DFT results

HgSiN2 [P3m1] by PET-OMat-S (machine-learned potential) => volume 12.8 Å³ per atom
Ga2AlInO6 [Cm] by PBEsol => volume 11.2 Å³ per atom
HfZrTi2Ge2Si6 [C2] by r2SCAN => volume 15.6 Å³ per atom
hexagonal SrPtAs [P63/mmc] by PET-OMat-S (machine-learned potential) => volume 24.2 Å³ per atom
O3-NaRhO2 by SevenNet-0+D3(BJ) (machine-learned potential) => volume 11.0 Å³ per atom; vs expt.: volume 10.75 Å³/atom (diffraction)
monoclinic Na4SiGeS6 [Cm] by SevenNet-l3i5 (machine-learned potential) => volume 25.2 Å³ per atom
Cu3Au-type Ni3Mn by PBEsol => volume 10.8 Å³ per atom; vs expt.: volume 11.60 Å³/atom (diffraction)
trigonal VTeSe [P3m1] by PBE+D3(BJ) => volume 21.1 Å³ per atom
tetragonal RuIrGeSi [P4mm] by PBEsol => volume 13.4 Å³ per atom
CdZn3Se2Te2 [Cmm2] by PET-OMAD-S+D3(BJ) (machine-learned potential) => volume 25.6 Å³ per atom
rhombohedral SbI3 [R-3] by PBE+D3(BJ) => volume 40.4 Å³ per atom; vs expt.: volume 42.20 Å³/atom (diffraction)
monoclinic Zn4Se3S [Cm] by LDA => volume 21.0 Å³ per atom
β-pyrochlore CsW2O6 by PET-OMAD-S (machine-learned potential) => volume 15.4 Å³ per atom
rhombohedral LaLuAl2O6 [R3] by PBE => volume 10.8 Å³ per atom
cubic perovskite YAlO3 [Pm-3m] by PBEsol => volume 10.0 Å³ per atom; vs expt.: YAlO3 (P63/mmc): volume 12.34 Å³/atom (diffraction)
cubic Li3Cu [Pm-3m] by PBE => volume 15.4 Å³ per atom
cubic elemental lead [Im-3m] by SevenNet-l3i5 (machine-learned potential) => volume 32.0 Å³ per atom; vs expt.: Pb (Fm-3m): volume 30.33 Å³/atom (diffraction)
tetragonal yttrium orthotantalate [I-4m2] by PBEsol => volume 14.5 Å³ per atom; vs expt.: YTaO4 (P2/c): volume 12.21 Å³/atom (diffraction)
orthorhombic Mg2CdS3 [Cmc21] by PET-OMat-S (machine-learned potential) => volume 24.1 Å³ per atom
cubic BAs [F-43m] by PET-OMAD-S+D3(BJ) (machine-learned potential) => volume 13.3 Å³ per atom; vs expt.: volume 13.63 Å³/atom (diffraction)
orthorhombic Ti2CrN3 [Immm] by PET-OMat-S (machine-learned potential) => volume 9.3 Å³ per atom
orthorhombic strontium hafnium oxide [Imma] by PBE => volume 14.0 Å³ per atom
rhombohedral CoOs5 [R32] by PBEsol => volume 13.3 Å³ per atom
orthorhombic magnesium diboride [Cmmm] by optB88-vdW => volume 9.7 Å³ per atom; vs expt.: MgB2 (P6/mmm): volume 9.68 Å³/atom (diffraction)
trigonal GaAlP2 [P3m1] by MACE-MPA-0 (machine-learned potential) => volume 20.9 Å³ per atom
monoclinic IrCoSi2 [P21] by PBE => volume 12.3 Å³ per atom
monoclinic Tl2ZnI4 [P21] by AM05 => volume 38.8 Å³ per atom; vs expt.: volume 38.66 Å³/atom (diffraction)
monoclinic Zn4TeS2Se [Pm] by PBEsol => volume 22.1 Å³ per atom
Ga2AsN [P-4m2] by PBEsol => volume 16.4 Å³ per atom
monoclinic Nb2As3P [C2/m] by PBE => volume 17.9 Å³ per atom
monoclinic TiMo6 [C2/m] by r2SCAN => volume 15.6 Å³ per atom
HfSiO4 [I-4m2] by PBE => volume 11.5 Å³ per atom; vs expt.: HfSiO4 (I41/amd): volume 10.73 Å³/atom (diffraction)